Calculated properties

* ordered In0.375Ga0.625N (P3m1, #156): PET-OMAD-S+D3(BJ) (machine-learned potential) elastic constant C44 57.10 GPa, Poisson's ratio (Hill average) 0.307, Vickers hardness (empirical estimate) 10.87 GPa, longitudinal speed of sound in a polycrystal 6.256 km/s, transverse speed of sound in a polycrystal 3.302 km/s, elastic Debye temperature 471.6 K
* Cd4SnSe5 (I4/mmm): PET-OMat-S (machine-learned potential) elastic constant C44 23.22 GPa, Poisson's ratio (Hill average) 0.288, longitudinal speed of sound in a polycrystal 3.732 km/s, transverse speed of sound in a polycrystal 2.035 km/s, elastic Debye temperature 232.7 K
* Co3PtSi4 (R3, #146): GFN1-xTB (tight binding) elastic constant C44 57.01 GPa, Poisson's ratio (Hill average) 0.346, longitudinal speed of sound in a polycrystal 5.152 km/s, transverse speed of sound in a polycrystal 2.498 km/s, elastic Debye temperature 359.4 K
* YIn2AlN4 (I4/mmm, #139): PET-OMAD-S (machine-learned potential) elastic constant C44 132.6 GPa
* LaBiFe2O6 (R3): PET-OMat-S (machine-learned potential) elastic constant C44 58.45 GPa, Poisson's ratio (Hill average) 0.278, longitudinal speed of sound in a polycrystal 5.290 km/s, transverse speed of sound in a polycrystal 2.932 km/s, elastic Debye temperature 416.7 K
* Cd2ZnS2Se (P3m1, #156): PET-OMAD-S (machine-learned potential) elastic constant C44 15.93 GPa, Poisson's ratio (Hill average) 0.355, longitudinal speed of sound in a polycrystal 4.122 km/s, transverse speed of sound in a polycrystal 1.953 km/s, elastic Debye temperature 227.2 K
* HfAgSi2 (P4/nmm, #129): PET-OMAD-S (machine-learned potential) elastic constant C44 81.95 GPa
* PbSi3CGe3 (R3m): PET-OMat-S (machine-learned potential) elastic constant C44 31.95 GPa, Poisson's ratio (Hill average) 0.323, longitudinal speed of sound in a polycrystal 4.628 km/s, transverse speed of sound in a polycrystal 2.367 km/s, elastic Debye temperature 287.9 K
* ScCd2 (I41/amd, #141): PET-OMat-S (machine-learned potential) elastic constant C44 24.29 GPa, Poisson's ratio (Hill average) 0.355, longitudinal speed of sound in a polycrystal 3.493 km/s, transverse speed of sound in a polycrystal 1.657 km/s, elastic Debye temperature 198.1 K
* ordered NiGa0.4Al0.6 (P4/mmm, #123): PET-OMat-S (machine-learned potential) elastic constant C44 101.2 GPa
* Rh5PtB6 (R32, #155): MACE-MPA-0 (machine-learned potential) elastic constant C44 139.0 GPa, Poisson's ratio (Hill average) 0.348, longitudinal speed of sound in a polycrystal 6.304 km/s, transverse speed of sound in a polycrystal 3.044 km/s, elastic Debye temperature 468.0 K
* niobium phosphide (NbP) (I41md, #109): PBE elastic constant C44 100.0 GPa, Poisson's ratio (Hill average) 0.258, longitudinal speed of sound in a polycrystal 7.197 km/s, transverse speed of sound in a polycrystal 4.109 km/s, elastic Debye temperature 539.1 K [lab value: C44 = 109 GPa (tetragonal non-centrosymmetric, single crystal, 77 K, ultrasound pulse-echo)]
* TaNbCN (P4/mmm, #123): PET-MAD-S 1.6 (machine-learned potential) elastic constant C44 74.72 GPa, Poisson's ratio (Hill average) 0.295, longitudinal speed of sound in a polycrystal 5.975 km/s, transverse speed of sound in a polycrystal 3.221 km/s, elastic Debye temperature 481.3 K
* CoAu3AgCd3 (P4mm): PET-OMat-S (machine-learned potential) elastic constant C44 36.45 GPa
* NaBiZr2O6 (R3, #146): MACE-MPA-0 (machine-learned potential) elastic constant C44 51.26 GPa, Poisson's ratio (Hill average) 0.281, longitudinal speed of sound in a polycrystal 5.590 km/s, transverse speed of sound in a polycrystal 3.084 km/s, elastic Debye temperature 422.2 K
* InAuSb2 (R3m, #160): PET-MAD-S 1.6 (machine-learned potential) elastic constant C44 7.67 GPa, Poisson's ratio (Hill average) 0.429, longitudinal speed of sound in a polycrystal 2.919 km/s, transverse speed of sound in a polycrystal 1.026 km/s, elastic Debye temperature 109.6 K